First-principles data

PBEsol+D3(BJ) gives CuAlS2 in P63/mmc (remark: without LO-TO splitting) a highest phonon wavenumber at q = 0 (without LO–TO splitting) of 517 cm-1. Experimentally, CuAlS2 (I-42d) has a highest zone-centre phonon of 446 cm⁻¹ (single crystal, 300 K, Raman scattering).
DFT-r2SCAN predicts that V2SiO5 in I41/amd (-4.5% uniaxial strain along [001]) (remark: without LO-TO splitting) has a highest phonon wavenumber at q = 0 (without LO–TO splitting) of 982 cm-1.
DFT-HSE06 gives Cs4TlI4Cl in I4 (+0.8% uniaxial strain along [100]) (remark: without LO-TO splitting) a highest phonon wavenumber at q = 0 (without LO–TO splitting) of 101 cm-1.
PET-OMat-S (machine-learned potential) predicts that Hf3Ru2Cu in P4/mmm (remark: without LO-TO splitting) has a highest phonon wavenumber at q = 0 (without LO–TO splitting) of 196 cm-1.
DFT-PBEsol predicts that Cs2AuBr in P4/mmm (remark: without LO-TO splitting) has a highest phonon wavenumber at q = 0 (without LO–TO splitting) of 78 cm-1.
DFT-PBEsol predicts that Pb5STe4 in R-3m (remark: without LO-TO splitting) has a highest phonon wavenumber at q = 0 (without LO–TO splitting) of 181 cm-1.
DFT-HSE06 predicts that Li2Sr2BrCl5 in P1 (remark: without LO-TO splitting) has a highest phonon wavenumber at q = 0 (without LO–TO splitting) of 297 cm-1.
r²SCAN+D3(BJ) predicts that YHBrI in P63mc (at 1 GPa) (remark: without LO-TO splitting) has a highest phonon wavenumber at q = 0 (without LO–TO splitting) of 1040 cm-1.
DFT-PBEsol predicts that B1 BaO (+1% biaxial strain in the (001) plane, other dimensions held) (remark: doubtful: two programs disagree under PBEsol; without LO-TO splitting) has a highest phonon wavenumber at q = 0 (without LO–TO splitting) of 105 cm-1. Experimentally, unstrained BaO (Fm-3m) has a highest zone-centre phonon of 146 cm⁻¹ (infrared TO mode).
PET-OMat-S (machine-learned potential) gives Heusler TiNi2Ga in Fm-3m (remark: without LO-TO splitting) a highest phonon wavenumber at q = 0 (without LO–TO splitting) of 250 cm-1.
GFN1-xTB (tight binding) predicts that Ru2O3 in Immm (remark: without LO-TO splitting) has a highest phonon wavenumber at q = 0 (without LO–TO splitting) of 439 cm-1.
rVV10 predicts that MgAu2F8 in C2/m (remark: without LO-TO splitting) has a highest phonon wavenumber at q = 0 (without LO–TO splitting) of 574 cm-1.
DFT-HSE06 gives Sr2Au in Pnnm (+2.4% biaxial strain in the (010) plane, other dimensions held) (remark: without LO-TO splitting) a highest phonon wavenumber at q = 0 (without LO–TO splitting) of 118 cm-1.
PBE0 predicts that cubic MnZrF6 in Fm-3m (+0.5% biaxial strain in the (001) plane) (remark: without LO-TO splitting) has a highest phonon wavenumber at q = 0 (without LO–TO splitting) of 637 cm-1.
DFT-r2SCAN predicts that BaRh2Sn in R-3m (remark: without LO-TO splitting) has a highest phonon wavenumber at q = 0 (without LO–TO splitting) of 211 cm-1.
BEEF-vdW predicts that Cd3ZnS3Te in P3m1 (-3% biaxial strain in the (0001) plane) (remark: without LO-TO splitting) has a highest phonon wavenumber at q = 0 (without LO–TO splitting) of 308 cm-1.
DFT-PBEsol gives La2Ag2O5 in C2/m (remark: without LO-TO splitting) a highest phonon wavenumber at q = 0 (without LO–TO splitting) of 566 cm-1.
DFT-r2SCAN predicts that InI in Cmcm (remark: without LO-TO splitting) has a highest phonon wavenumber at q = 0 (without LO–TO splitting) of 82 cm-1.
PET-OMat-S (machine-learned potential) gives Ca2ScAg3 in P4/mmm (remark: without LO-TO splitting) a highest phonon wavenumber at q = 0 (without LO–TO splitting) of 176 cm-1.
DFT-r2SCAN predicts that MoRu4Co in R3 (+0.8% biaxial strain in the (0001) plane) (remark: without LO-TO splitting) has a highest phonon wavenumber at q = 0 (without LO–TO splitting) of 244 cm-1.
PET-OMat-S (machine-learned potential) predicts that CuZnSn2Sb4 in I-4 (at 4.5 GPa) (remark: without LO-TO splitting) has a highest phonon wavenumber at q = 0 (without LO–TO splitting) of 225 cm-1.
DFT-r2SCAN gives SbGaF6 in R-3 (on the lattice of SbAlF6) (remark: without LO-TO splitting) a highest phonon wavenumber at q = 0 (without LO–TO splitting) of 579 cm-1.
EAM (force field) gives NiCu2Pt in P4/mmm (remark: without LO-TO splitting) a highest phonon wavenumber at q = 0 (without LO–TO splitting) of 278 cm-1.
DFT-r2SCAN predicts that β-NbNO (+1.5% biaxial strain in the (010) plane, other dimensions held) (remark: without LO-TO splitting) has a highest phonon wavenumber at q = 0 (without LO–TO splitting) of 789 cm-1.